Computed values

ZrCl3 (space group P63/mcm); MS2; lattice parameter a 6.753 angstrom; lattice parameter c 6.045 angstrom [observed: a = 6.383, c = 6.139 Å]
hcp Dy (space group P6₃/mmc, #194); B3LYP; lattice parameter a 3.642 angstrom; lattice parameter c 5.802 angstrom [observed: a = 3.59, c = 5.647 Å (hcp)]